Simulation summary

PtTi2 (Immm) was studied in PET-MAD-S 1.6 (machine-learned potential), where its E_f equals -0.32 eV atom⁻¹.
Cd2HgF6 (P-3m1) (+3% biaxial (0001) strain at constant perpendicular cell length) was studied in DFT (PBEsol), where its electron band mass equals 0.37 mₑ.
Within DFT (PBE), BaCaTi2O6 (P4/mmm) is found to have an electron band mass of 0.55 mₑ.
CoZnSiO4 (Imma) (+2% (100) biaxial strain) was studied in DFT (PBEsol), where its atomic volume equals 10.0 Å³ per atom.
AlBN2 (P3m1) (-1% biaxial strain in the (0001) plane) was studied in DFT (PBEsol), where its total (electronic + ionic) dielectric constant equals 10.0.
Within GW (G₀W₀@PBE), cubic perovskite lanthanum gallate is found to have a computed VBM–CBM gap of 4.28 eV. Measurements on LaGaO3 (orthorhombic perovskite, Pnma) find a band gap of 4.4 eV.
Ta3Al5 (Pmmm) (-2% (001) biaxial strain) was studied in DFT (PBE), where its mean density of states in a window of roughly ±0.2 eV centred on E_F equals 0.461 states/eV per atom, its strain energy E_s equals 10.09 meV per atom and its half-trace of the in-plane stress tensor (compression negative) equals -5.056 GPa.
Within DFT (PBEsol), CoNiAl2 (P4/mmm) (+1.2% (100) biaxial strain) is found to have a cell length c of 5.824 Å, a ρ_calc of 6.130 g/cm³, an average nearest-neighbor distance ⟨d_NN⟩ of 2.465 Å, a distance from cobalt to the closest atom in its first coordination shell of 2.458 Å, a longest center-to-vertex distance in the Co coordination polyhedron of 2.458 Å and a perpendicular strain ε_⊥ along the (100) normal of -1.326 %.
strontium manganite (C2221) was studied in DFT (PBEsol) (remark: not the ground state), where its longest center-to-vertex distance in the O coordination polyhedron equals 1.952 Å.
Within DFT (PBEsol), yttrium niobate (P21) is found to have an atomic volume of 11.8 Å³ per atom. When YNbO4 (C2/c) is measured, the volume is 12.36 Å³/atom (diffraction).
HfZrN (Cmmm) (uniaxial strain ∥ [010]: -1%) was studied in DFT (r2SCAN), where its atomic volume equals 15.7 Å³ per atom.
VMn (Pm-3m) was studied in DFT (PBE), where its incompressibility equals 240 GPa.
Within rev-vdW-DF2, ZrCuPb (P63/mmc) is found to have a mean density of states in a window of roughly ±0.2 eV centred on E_F of 0.388 states/eV per atom.
Within rev-vdW-DF2, Al2BP3 (P3m1) is found to have a computed minimum vertical band gap of 1.299 eV.
Within DFT (PBE), Ag3Cu3Sn2 (Pm) (+2% uniaxial strain along [001]) is found to have a mean density of states in a window of roughly ±0.2 eV centred on E_F of 0.283 states/eV per atom and an applied uniaxial stress (σ > 0 for tension) of 1.044 GPa.
Within PBEsol+D3, MgZn4S4Se (R3m) is found to have an orientationally averaged effective hole mass (harmonic average) of 0.424 mₑ.
ZnHfO3 (R3c) was studied in DFT (PBEsol) (remark: doubtful), where its cell length c equals 14.31 Å.
ZnSnS2 (Pm) was studied in mBJ, where its electron band mass equals 0.38 mₑ.
Within HSE06@PBE, Mg4H2O5 (P-3m1) (uniaxial strain ∥ [1-100]: +0.5%) is found to have a computed VBM–CBM gap of 6.12 eV.
Within DFT (LDA), Sr2ZrRuO6 (P4/mcc) is found to have a ρ_calc of 6.149 g/cm³, an average nearest-neighbor distance ⟨d_NN⟩ of 2.098 Å, a unit-cell parameter a of 5.604 Å and a cell length c of 7.971 Å.
Ga4AlAs5 (I-4m2) was studied in MACE-MPA-0+D3(BJ) (machine-learned potential), where its elastic Debye temperature θ_D equals 317.8 K.
Within DFT (PBEsol), Al5GaN6 (P31m) (remark: without LO-TO splitting) is found to have a highest optical phonon frequency at Γ of 723 1/cm.
Within DFT (r2SCAN), chromium(II,III) fluoride (C2/c) (treated as non-magnetic) (remark: doubtful: it includes the strain energy of another functional's geometry) is found to have an energy relative to the FM-initialized state of 2704 meV per Cr atom.
Within DFT (PBE), In2Al5 (R-3m) (+2.4% uniaxial strain along [11-20]) is found to have an atomic volume of 20.0 Å³ per atom.
Within DFT (PBE), rock-salt niobium monocarbide (keeping the NbN lattice) is found to have a C44 of 176.6 GPa, a ν_H of 0.240, a longitudinal acoustic velocity (polycrystalline average) of 9.044 km/s, a transverse wave speed c_T in a polycrystalline solid of 5.289 km/s and an elastic Debye temperature θ_D of 790.2 K. Experimentally, unstrained NbC (Fm-3m) has a Debye temperature of 761 K (calorimetric, per gram-atom of alloy, low-temperature heat capacity). Experimentally, unstrained NbC (fcc, Fm-3m) has a Poisson's ratio of 0.21. Experimentally, unstrained NbC (rock salt, Fm-3m) has a C44 of 150 GPa (single crystal).
Cs2SnI6 (Fm-3m) was studied in HSE06@PBE, where its computed minimum vertical band gap equals 0.964 eV.
α-TeVO4 (P21/c) was studied in DFT (PBE) (remark: doubtful), where its orientationally averaged effective hole mass (harmonic average) equals 3.442 mₑ.
Within SevenNet-l3i5 (machine-learned potential), CoFePd3Ni3 (P-4m2) is found to have an atomic volume of 12.8 Å³ per atom.
Within rVV10, Mo2S3Te (P3m1) (uniaxial strain ∥ [11-20]: -1%) is found to have a unit-cell parameter a of 3.304 Å, a cell length c of 12.88 Å, a ρ_calc of 5.703 g/cm³, an average nearest-neighbor distance ⟨d_NN⟩ of 2.492 Å, a distance from molybdenum to the closest atom in its first coordination shell of 2.431 Å and a longest center-to-vertex distance in the Mo coordination polyhedron of 2.745 Å.
InAlN2 (P3m1) was studied in SevenNet-0 (machine-learned potential), where its atomic volume equals 13.2 Å³ per atom.
PtCuAl2 (P4mm) was studied in PET-OMat-S (machine-learned potential), where its E_f equals -0.37 eV atom⁻¹.
InAl5N5P (P3m1) was studied in DFT (r2SCAN), where its mean density of states in a window of roughly ±0.4 eV centred on E_F equals 0.085 states/eV per atom.